Computed values

Q: What does GGA-PBEsol give for IrNiCu [P3m1]?
A: The mean atomic volume is 12.2 Å3/atom.

Task: estimate the HSE06 hybrid DFT result for SrMgAgSi2 [I-4m2].
Answer: mean atomic volume 21.2 Å3/atom

Q: What does PET-OMat-S (machine-learned potential) give for cubic AlGa3Pt4 [Im-3m] (remark: doubtful: the cell and its end members may not have kept one structure)?
A: The mixing enthalpy with respect to Pm-3m PtAl and Pm-3m PtGa is 10.14 meV/atom.

Q: What does HSE06+D3 give for monoclinic ClSbSe [C2/m] (+3% biaxial strain in the (100) plane)?
A: The length of lattice vector a is 12.71 Å, the b-axis length is 4.061 Å, the length of lattice vector c is 8.870 Å, the density is 4.461 g/cm^3, the mean NN distance is 2.660 Å and the d_min(Se–first shell) is 2.592 Å.

Task: estimate the PET-MAD-S 1.6 (machine-learned potential) result for YScSn2 [Pm].
Answer: mean atomic volume 25.9 Å3/atom

Task: estimate the r2SCAN meta-GGA result for GaAlP2 [R3m].
Answer: E_f -0.63 eV/atom

Task: estimate the GGA-PBEsol result for rhombohedral F6GeHg [R-3].
Answer: mean atomic volume 13.8 Å3/atom

Task: estimate the PET-OMAD-S (machine-learned potential) result for Ti6InGaN2 [Fm-3m].
Answer: E_f -1.04 eV/atom

Task: estimate the HSE06 hybrid DFT result for trigonal MgS4Zn3 [P3m1] (remark: without LO-TO splitting).
Answer: highest optical phonon frequency at Γ 389 cm⁻¹

Task: estimate the r2SCAN meta-GGA result for trigonal CsF6RbTe [P3] (-0.5% biaxial strain in the (0001) plane).
Answer: out-of-plane strain ε_⊥ for the (0001) orientation 0.555 %

Q: What does HSE06+D3(BJ) give for Au2Ga2S3Se [P3m1] (at 3 GPa)?
A: The calculated VBM–CBM gap is 0.00 eV.

Q: What does PET-OMat-S+D3(BJ) (machine-learned potential) give for rhombohedral Al7As5InSb3 [R3m]?
A: The mean atomic volume is 25.8 Å3/atom.

Task: estimate the r2SCAN meta-GGA result for rhombohedral Na7NbO6 [R3] (remark: without LO-TO splitting).
Answer: highest optical phonon frequency at Γ 658 cm⁻¹

Task: estimate the r2SCAN meta-GGA result for monoclinic Al2InN4Sc [C2/m] (-1% biaxial strain in the (001) plane).
Answer: strain energy E_s 3.087 meV/atom and mean biaxial stress (tension positive) -4.697 GPa

Q: What does r2SCAN meta-GGA give for tetragonal TaTiZn2 [P4/mmm]?
A: The average DOS within approximately ±0.2 eV of the Fermi level is 0.425 states/eV per atom, the ⟨v_F⟩ is 5.841 10⁵ m/s, the spin polarization P close to the Fermi level is 8.34 % and the largest atomic spin magnetic moment is 0.841 μ_B.

Q: What does PBEsol+D3(BJ) give for delafossite AgInO2 [R-3m] (+1.6% biaxial strain in the (11-20) plane) (remark: doubtful: the gap is so narrow that the bands may be crossed or inverted)?
A: The calculated minimum direct band gap is 0.791 eV.
When unstrained AgInO2 (3-layer polytype, R-3m) is measured, the smallest direct gap is 3.0 eV (powder, diffuse reflectance).

Q: What does HSE06+D3 give for orthorhombic CClN [Pmmn]?
A: The mean atomic volume is 21.5 Å3/atom.
Experimentally, CClN (Pmmn) has a volume of 21.63 Å³/atom (diffraction).

Task: estimate the HSE06+D3(BJ) result for Ta4C2Se2TeS [Cm].
Answer: calculated VBM–CBM gap 0.00 eV

Task: estimate the GGA-PBEsol result for Sr2BiSbO6 [C2/m].
Answer: mean atomic volume 14.7 Å3/atom

Q: What does BEEF-vdW give for rhombohedral BBe2F2FrO3 [R32] (+2% biaxial strain in the (0001) plane, other dimensions held)?
A: The calculated VBM–CBM gap is 5.33 eV.

Task: estimate the GGA-PBEsol result for Sc3Pt2Al [Immm].
Answer: mean atomic volume 18.5 Å3/atom

Q: What does HSE06 hybrid DFT give for AgZn2GaSe4 [I-42m] (-1.2% uniaxial strain along [110])?
A: The calculated minimum direct band gap is 1.812 eV, the strain energy E_s is 0.739 meV/atom and the uniaxial stress (tension positive) is -0.818 GPa.

Q: What does r²SCAN+D3(BJ) give for trigonal Al4AsGa2P5 [P3m1] (remark: without LO-TO splitting)?
A: The highest optical phonon frequency at Γ is 483 cm⁻¹.

Task: estimate the r2SCAN meta-GGA result for rhombohedral Mg2S3SeZn2 [R3m].
Answer: lowest Γ-point phonon frequency excluding acoustic modes (imaginary reported as negative) 51.85 cm⁻¹, direction-averaged lattice contribution to the thermal conductivity at room temperature 11.66 W/m-K, basal-plane (⊥ c) lattice thermal conductivity at room temperature 14.20 W/m-K and average lattice thermal conductivity of the isotopically pure crystal at room temperature 12.13 W/m-K